Simulation summary

MS-PBEl gives sphalerite (zinc monosulfide) (ε_biax = -2% in the (110) plane) a mean atomic volume of 19.6 Å3/atom. Experimentally, unstrained ZnS (F-43m) has a volume of 19.09 Å³/atom (diffraction).

HSE06 predicts that PtBaCs₂O₄ (I4̄m2) (remark: without LO-TO splitting) has a top zone-centre optical mode of 719 1/cm.

BEEF-vdW gives Mg5SSe4 (I4/mmm) (-1.5% biaxial strain in the (001) plane) a mean atomic volume of 20.1 Å3/atom.

LDA gives Nb3Rh2Pt (P4/mmm) (remark: doubtful: it includes the strain energy of another functional's geometry) a formation energy of -0.50 eV/atom.

r²SCAN gives Al₂NbCu (P4/mmm) a single-crystal elastic constant C13 of 92.37 GPa, a single-crystal elastic constant C33 of 251.9 GPa, a single-crystal elastic constant C44 of 101.4 GPa, a ν (Hill average) of 0.236, a longitudinal wave velocity of the polycrystalline aggregate of 6.800 km/s and a S-wave velocity of the polycrystalline material of 3.998 km/s.

MACE-MPA-0 (machine-learned potential) predicts that BGe2P (I-42d) has a single-crystal elastic constant C44 of 58.49 GPa, a highest zone-center phonon frequency of the computed cell of 474.0 1/cm, a ν (Hill average) of 0.326, a theoretical Vickers hardness (Hv, empirical model) of 6.800 GPa, a longitudinal wave velocity of the polycrystalline aggregate of 6.138 km/s and a S-wave velocity of the polycrystalline material of 3.118 km/s.

GGA-PBEsol gives YCa₃ (Pm3̄m) a mean atomic volume of 37.8 Å3/atom.

r²SCAN gives strontium metaphosphate (SrP₂O₆) (C2/m) (remark: doubtful: two programs disagree under PBEsol) a frequency of the lowest Γ-point optical mode (negative values denote imaginary frequencies) of -225.3 1/cm.

r²SCAN gives GaAlP2 (P-4m2) (+1% biaxial strain in the (001) plane) an E_strain of 1.776 meV atom⁻¹ and a direction-averaged in-plane stress σip (positive for tension) of 1.445 GPa.

r²SCAN predicts that Zn₅MgSe₂Te₄ (P3m1) (remark: without LO-TO splitting) has a top zone-centre optical mode of 278 1/cm.

WC predicts that In₃NAs₂ (P3m1) (-1.5% axial strain in the [0001] direction) has a near-Fermi-level density of states (DOS, window half-width ≈ 0.2 eV) of 0.127 states/eV per atom.

r2SCAN+rVV10 gives sodium ozonide (NaO₃) (P2₁) a near-Fermi-level density of states (DOS, window half-width ≈ 0.2 eV) of 1.108 states/eV per atom.

r²SCAN gives niobium(II) oxide (NbO) (R3̄m) a frequency of the lowest Γ-point optical mode (negative values denote imaginary frequencies) of 265.0 1/cm.

GW (G0W0 from HSE06) predicts that LaTeBr (P4/nmm) has a calculated bandgap of 1.39 eV.

r²SCAN predicts that Ga3AlNAs3 (Amm2) has a mean atomic volume of 19.7 Å3/atom.

GGA-PBEsol predicts that TaBiSnBaO₆ (Cm) (remark: without LO-TO splitting) has a top zone-centre optical mode of 764 1/cm.

GGA-PBEsol predicts that Sn₂Zn₂La₃ (Immm) has a near-Fermi-level density of states (DOS, window half-width ≈ 0.4 eV) of 0.881 states/eV per atom, a Hill shear modulus of 27.65 GPa, an isotropic Young's modulus in the Voigt–Reuss–Hill (VRH) scheme of 71.74 GPa, a ν (Hill average) of 0.297, a longitudinal wave velocity of the polycrystalline aggregate of 3.755 km/s and a S-wave velocity of the polycrystalline material of 2.018 km/s.

SevenNet-l3i5 (machine-learned potential) gives barium hexafluoropalladate(IV) (BaPdF₆) (Fm3̄m) (remark: without LO-TO splitting) a top zone-centre optical mode of 632 1/cm.

HISS gives Au₂GeSSe₂ (Cmc2₁) an average electron effective mass of 0.74 m_0.

r²SCAN gives MgPd₅ (P6̄2m) an electron-phonon resistivity at 300 K of 21.4 uOhm cm.

N12 gives Rb₂CsI₃ (P3̄m1) a single-crystal elastic constant C13 of 6.60 GPa, a single-crystal elastic constant C33 of 12.52 GPa, a single-crystal elastic constant C44 of 6.77 GPa, a ν (Hill average) of 0.272, a longitudinal wave velocity of the polycrystalline aggregate of 2.041 km/s and a S-wave velocity of the polycrystalline material of 1.141 km/s.

r²SCAN predicts that hcp metallic silver ([112̄0], [0001] shear strain component = +2.25%) has an average nearest-neighbor distance of 2.886 angstrom, a minimum first-shell distance around Ag of 2.886 angstrom and a maximum distance from Ag to its first-shell neighbors of 2.948 angstrom.

r²SCAN predicts that Cu₂V₃ (I4/mmm) (under 4 GPa pressure) (remark: without LO-TO splitting) has a top zone-centre optical mode of 326 1/cm.

r²SCAN predicts that BiPtSc (F4̄3m) (remark: without LO-TO splitting) has a top zone-centre optical mode of 202 1/cm.

LDA predicts that alpha-iron disilicide (ε_biax = -2.4% in the (001) plane) has a frequency of the lowest Γ-point optical mode (negative values denote imaginary frequencies) of 242.3 1/cm.

r2SCAN+D3(BJ) predicts that ordered Mg₀.₇₅Zn₀.₂₅Se (R3̄m) has a formation energy of -1.24 eV/atom.

MACE-MPA-0 (machine-learned potential) gives Ga5AlAs4Sb2 (Pmm2) (remark: without LO-TO splitting) a top zone-centre optical mode of 319 1/cm.

LDA gives Ga₂InBSb₃P (Cm) a mean atomic volume of 24.4 Å3/atom.

GGA-PBEsol gives Ga₃AlPt₄Ge₄ (P4̄3m) an incompressibility of 132 GPa.

r²SCAN predicts that In3Al2N3As2 (R3m) (remark: without LO-TO splitting) has a top zone-centre optical mode of 662 1/cm.

LDA predicts that PdInO2 (R-3m) has a mean atomic volume of 13.5 Å3/atom.

GGA-PBEsol predicts that W₃Ta₂Ti (P4/mmm) (remark: without LO-TO splitting) has a top zone-centre optical mode of 276 1/cm.